DFT results

- Sc2TaNbO8 (space group P2): DFT-PBEsol bulk modulus 179 GPa
- CaS2O6 (space group R3): rVV10 bulk modulus 13 GPa
- rhombohedral In2LuRbI6 (space group R3): DFT-HSE06 bulk modulus 10 GPa
- NiPtPd8Bi2 (space group C2/m): MACE-MPA-0 (machine-learned potential) bulk modulus 145 GPa
- tetragonal VY2AsO8 (space group I-4m2): DFT-PBEsol bulk modulus 137 GPa
- rhombohedral GaIrMgSr (space group R3m): DFT-PBEsol bulk modulus 53 GPa
- BaHfRuAs2 (space group I-4m2): SevenNet-0 (machine-learned potential) bulk modulus 56 GPa
- orthorhombic Ni2CuFe3Ge2 (space group Fmmm): DFT-PBEsol bulk modulus 197 GPa
- monoclinic CsLa2NaTe4 (space group P2/m): DFT-PBEsol bulk modulus 27 GPa
- Fe2Co2Ni3Pt (space group Fmmm): DFT-PBEsol bulk modulus 231 GPa
- rocksalt NaH: DFT-PBEsol bulk modulus 24 GPa; vs observed: bulk modulus 19.4 GPa (powder, high-pressure X-ray diffraction)
- trigonal Mo3WN4 (space group P3m1): PET-OMat-S (machine-learned potential) bulk modulus 268 GPa
- tetragonal Au5Y (space group P4/mmm): DFT-PBEsol bulk modulus 134 GPa
- tetragonal AlGaCu2Ca (space group I-4m2): PET-OMAD-S (machine-learned potential) bulk modulus 74 GPa
- hexagonal ZnLuIn (space group P-62m): DFT-r2SCAN bulk modulus 78 GPa
- Y3TiRu4 (space group P4/mmm): DFT-PBEsol bulk modulus 143 GPa
- hexagonal InZr4N2S (space group P-6m2): DFT-PBEsol bulk modulus 162 GPa
- tetragonal Mg3BN3 (space group P4/mmm): PET-OMAD-S (machine-learned potential) bulk modulus 121 GPa
- tetragonal CaMgTe2 (space group P4/mmm): HISS bulk modulus 45 GPa
- tetragonal NiMoTi (space group I4mm): SevenNet-0 (machine-learned potential) bulk modulus 169 GPa
- La2AlCd (space group P4/mmm): HISS bulk modulus 50 GPa
- rhombohedral Be2FrBO3F2 (space group R32): DFT-PBEsol bulk modulus 58 GPa
- triclinic AlTlCu2OSe3 (space group P1): DFT-PBEsol bulk modulus 68 GPa
- Au6Sb3TeSe2 (space group Cm): PET-OMAD-S (machine-learned potential) bulk modulus 86 GPa
- orthorhombic Au2Rb2Se3S (space group Amm2): DFT-PBEsol bulk modulus 23 GPa
- rhombohedral GaIn4As2Sb3 (space group R3m): DFT-PBEsol bulk modulus 48 GPa
- Sc2GaAlN4 (space group I-4): PET-OMat-S (machine-learned potential) bulk modulus 155 GPa
- orthorhombic CdTi2N (space group Cmcm): DFT-PBEsol bulk modulus 142 GPa
- Zr4V4SnGe3 (space group I4mm): DFT-r2SCAN bulk modulus 149 GPa
- trigonal CrInCaF6 (space group P312): DFT-r2SCAN bulk modulus 33 GPa
- monoclinic Al3ScGeO8 (space group Cm): MACE-MPA-0+D3(BJ) (machine-learned potential) bulk modulus 165 GPa
- TaIrAu (space group Imm2): DFT-PBEsol bulk modulus 258 GPa